First-principles data

MoVSeTe3 (P3m1), neutral vanadium-site vacancy, 24-atom supercell by rev-vdW-DF2 → mean radial shift ⟨Δr⟩ of the defect's first neighbours (negative if inward) 0.016 angstrom, largest host-atom relaxation distance 0.035 angstrom
PdSe2 (Pa-3), S substituting for Se, 1 in 16 by r2SCAN → a-axis length 6.219 angstrom, doped-site bond distance d_avg, averaged over the 4 nearest neighbours 2.492 angstrom, ΔV/V (per-atom volumes) -0.832 %
CdSnI2Br2 (C2/m) by LDA (remark: doubtful: it includes the strain energy of another functional's geometry) → enthalpy of mixing ΔH_mix from the C2/m end members CdSnBr4 and CdSnI4 8.916 meV/atom
LaYO3 (11-20) (P3m1), d_slab = 7.6 Å by PBEsol (remark: doubtful: it includes the strain energy of another functional's geometry) → E_surf 1.12 J/m^2
SrCaTi2O6 (I-42m) by HSEsol → calculated max. energy gap near E_F 3.579 eV, calculated energy gap between occupied and unoccupied states 3.579 eV
PtCoO2 (R-3m) by PBEsol (remark: doubtful) → density of states within about 0.2 eV of the Fermi energy 0.148 states/eV per atom
HfNb2TiO8 (Pmmm) by PBEsol → ΔH_f -2.99 eV atom⁻¹
Cd2PI (11-20) (P3m1), d_slab = 4.3 Å by PBEsol+D3 (remark: doubtful: it includes the strain energy of another functional's geometry) → E_surf 0.34 J/m^2
ordered In1.5Ga0.5S3 (R3) by LDA → ΔH_f -0.69 eV atom⁻¹
Mg2Pt3O8 (R-3m) by MACE-MPA-0+D3(BJ) (machine-learned potential) → volume 11.7 A^3/atom
TaCo3 (R-3m) by PBEsol → volume 11.5 A^3/atom [experimental value: volume 12.21 Å³/atom (diffraction)]
ordered ZnSe0.5Te0.5 (R3m), neutral Te-on-Se antisite defect, 28-atom supercell under +0.5% (0001) biaxial strain ({111} of the parent cubic lattice) by HSEsol → calculated max. energy gap near E_F 1.704 eV, calculated energy gap between occupied and unoccupied states 1.704 eV [experimental value: undoped ZnSe0.5Te0.5 (alloy, F-43m): band gap 2.3 eV]